First-principles data

ordered AlSb0.5P0.5 (space group R-3m, #166) by LDA -> computed band-gap energy 0.00 eV
ZnO (space group F-43m), -1% biaxial strain in the (111) plane by LDA -> computed band-gap energy 0.63 eV [experiment: unstrained ZnO (zinc blende, F-43m): band gap = 3.27 eV]
antifluorite lithium oxide, at 9 gigapascals by LDA -> computed band-gap energy 5.02 eV [experiment: Li2O (Fm-3m) at ambient pressure: band gap = 8.0 eV (single crystal)]
wurtzite GeC (space group P63mc), +2% biaxial strain in the (0001) plane by PBEsol -> computed band-gap energy 2.05 eV
D022 NbPd3, strained +1.2% in shear between [001] and [110] by r2SCAN -> computed band-gap energy 0.00 eV
B1 scandium antimonide, under biaxial strain of +1% in the (110) plane, other dimensions fixed by PBEsol -> computed band-gap energy 0.00 eV
ordered In0.25Ga0.25Al0.5N (space group P-42m, #111) by vdW-DF-cx -> computed band-gap energy 1.96 eV
HfNi2Al intermetallic (space group Fm-3m, #225), lattice fixed to that of HfPd2Al by PBEsol -> computed band-gap energy 0.00 eV [experiment: unstrained HfNi2Al (Fm-3m): band gap = 0 eV (a metal, no gap)]